Computed values

The (11-20) surface of CsK2At3 (space group P-3m1) (10.4 Å film) was studied in DFT-LDA, where its ionization energy equals 5.26 eV.

The (010) surface of Rh2CoCu2Al5 (space group Amm2) (6.3 Å film) was studied in GGA-PBEsol, where its net moment equals 0.00 μB/atom.

Within r2SCAN meta-GGA, a (111) slab of K2PtCl6-type Cl$_6$K$_2$Ti (22.5 Å film) is found to have a calculated band gap of 2.42 eV.

orthorhombic CoRhZr$_2$ (space group Cmcm) was studied in BEEF-vdW, where its energy of formation equals -0.54 eV/atom.

Within r2SCAN+D3(BJ), substitutional Ge on the Ga site (GeGa) (site 1 of 2) in tetragonal Al$_2$BaGa$_2$Sr (space group P4mm) (1 in 8) is found to have a density of states within about 0.4 eV of the Fermi level of 0.318 states/eV per atom.

The (101) surface of CrPt5 (space group P4/mmm) (10.6 Å film) was studied in PET-OMat-S (machine-learned potential), where its surface energy equals 2.00 J/m2.

Within HSE06 hybrid DFT, substitutional Be on the Au site (BeAu) (next to 10 Au and 2 Sn) in rhombohedral Au$_5$Sn (space group R32) (1 in 20) is found to have a density of states within about 0.4 eV of the Fermi level of 0.229 states/eV per atom.

A (001) film of AgNiO$_2$ (about 7 Å thick (on the ordered crystal's own axes), with Cu for the outermost Ag) was studied in HSE06 hybrid DFT, where its density of states within about 0.2 eV of the Fermi level equals 0.157 states/eV per atom, its spin polarisation near the Fermi level equals 100 % and its largest spin moment on one atom equals 1.351 μB.

trigonal At$_2$CLu$_2$ (space group P$\bar{3}$m1) was studied in rVV10, where its bulk modulus equals 41 GPa.

Within r2SCAN meta-GGA, TiAs2-type HfSb$_2$ is found to have a volume of 24.3 Å³/atom. As measured, it has a volume of 24.00 Å³/atom (diffraction).

Within DFT-LDA, neutral Ga on the In site (GaIn) (site 1 of 4) in monoclinic As$_5$GaIn$_4$ (space group Cm) (30-atom cell) is found to have a calculated gap between filled and empty levels of 0.000 eV.

Within HSE06 hybrid DFT, a (100) slab of monoclinic Pt$_7$Rh$_3$ (space group C2/m) (13.7 Å film) (remark: doubtful: it includes the strain energy of another functional's geometry) is found to have a surface energy of 2.08 J/m2.